AuCuBi₂O₂S₂ (P4̄m2) by rev-vdW-DF2 → extinction coefficient at 193 nm 2.332
NbMoSi2C4 (P3m1), P3m1 order with 20% unlike pairs by GGA-PBEsol → E_f 0.15 eV atom⁻¹
AsF₄ (P1) by CAM-B3LYP → computed VBM–CBM gap 9.66 eV
Hf₃Zr₃GeSi₂ (P6̄2m) by GGA-PBEsol (remark: doubtful) → density of states within about 0.2 eV of the Fermi energy 0.588 states/eV per atom
Ca₄SeTe₃ (Cmmm) by r2SCAN meta-GGA (remark: doubtful) → electron effective mass m* 0.37 m0
Co₂Ni (C2/m) by r2SCAN meta-GGA → density of states within about 0.2 eV of the Fermi energy 0.890 states/eV per atom, spin polarisation in the vicinity of the Fermi level -71.08 %, maximum spin magnetic moment on a single atom 1.945 Bohr magnetons
TaW4Cr4 (I4/mmm), at 9 GPa by GGA-PBEsol → cell volume per atom 13.6 Å³ per atom
CuZr2Sb3 (P-4m2) by SevenNet-l3i5 (machine-learned potential) → cell volume per atom 22.3 Å³ per atom; vs observed: volume 22.51 Å³/atom (diffraction)
Co₇Au₂ (P3̄1m) by PBEsol+SOC → net magnetization 1.29 Bohr magnetons per atom
TeSe₂ (C2) by optB88-vdW → cell volume per atom 28.5 Å³ per atom
chalcopyrite zinc germanium arsenide (I4̄2d), +1.6% strain applied along the [100] axis by r2SCAN0 → computed VBM–CBM gap 1.73 eV; vs observed: unstrained ZnGeAs2 (chalcopyrite, I-42d): band gap 1.15 eV (300 K)
Zn₆LaSc (P4/mmm) by WC → computed VBM–CBM gap 0.00 eV